When rhombohedral Ti<sub>2</sub>Co<sub>3</sub>Ga intermetallic (space group R-3m, No. 166) is calculated with RPA@r2SCAN (remark: doubtful: it includes the strain energy of another functional's geometry), the energy of formation is -0.31 eV per atom.

When rhombohedral Mo<sub>2</sub>CdC (molybdenum cadmium carbide) (space group R3m, No. 160) is calculated with DFT (r2SCAN), the density is 9.084 g/cm³, the mean distance to the nearest neighbour is 2.330 Å, the lattice constant a is 3.047 Å, the lattice constant c is 21.58 Å and the mean distance from the Cd site to its 13 nearest neighbours is 3.070 Å.

When Li3VO4 (space group P2/c) (-3% uniaxial strain along [010]) is calculated with hybrid DFT (HSE06), the volume is 8.2 Å³ per atom. When unstrained Li3VO4 (Pmn21) is measured, the volume is 10.65 Å³/atom (diffraction).

When L12 ScPd<sub>3</sub> is calculated with DFT-PBEsol, the density is 9.861 g/cm³, the mean distance to the nearest neighbour is 2.789 Å, the lattice constant a is 3.944 Å and the mean distance from the Sc site to its 12 nearest neighbours is 2.789 Å. Experimentally, ScPd3 (Pm-3m) has a = 3.958 Å (diffraction).